Simulation summary

According to DFT-r2SCAN, V5CN4 (R3m) has a volume of 8.6 Å³/atom.
According to DD-r2SCANH with spin-orbit coupling, Ba8HfSn7O24 (Pm-3m) has a theoretical band gap of 4.33 eV.
According to DFT-r2SCAN, NaSbS2 (Cc) has a volume of 25.4 Å³/atom. Experimentally, NaSbS2 (P-1) has a volume of 23.95 Å³/atom (diffraction).
According to DFT-HSE06, K2MgH4 (I4/mmm) has a theoretical least direct gap of 4.96 eV.
At the r2SCAN+rVV10 level, NaZrSe2 (R-3m) shows a width of the clear window above the lowest plasmon of 0.43 eV, a width of the hyperbolic range of photon energy of 1.00 eV, a chroma C* of 15, a lightness L* of 59, a redness a* of -14 and a yellowness b* of 3.
According to DFT-r2SCAN, Hf3Cl10 (P-1) has an electronic permittivity of 4.13.
At the PBEsol, quasi-harmonic to first order level, MgZn2-type Na2Ba shows a mean linear thermal expansion at 300 K by PBEsol of 38.4 10⁻⁶/K, a mean Grüneisen parameter at 300 K by PBEsol of 1.06 and a thermal pressure coefficient at 300 K by PBEsol of 1.00 MPa/K.
At the DFT-r2SCAN level, LaAgTa2O7 (I-4m2) shows an electronic permittivity by r2SCAN of 4.35.
At the r2SCAN+rVV10 level, ZrTiAs (I4/mmm) shows a spin polarisation of the current, negative for the minority spin of 0.0 %.
According to r2SCAN+rVV10, Tl2MoO4 (C2/m) has a volume of 18.8 Å³/atom. Experiment gives Tl2MoO4 (P-3m1) a volume of 19.68 Å³/atom (350 K, diffraction).
At the DFT-r2SCAN level, K2SnO3 (Cmc21) shows a depth of the polar well of 5.1 meV per atom and a barrier to reversing the polarisation of 5.1 meV per atom.
According to DFT-r2SCAN, Tl4SrV2O8 (I41/a) has an electronic permittivity of 4.64.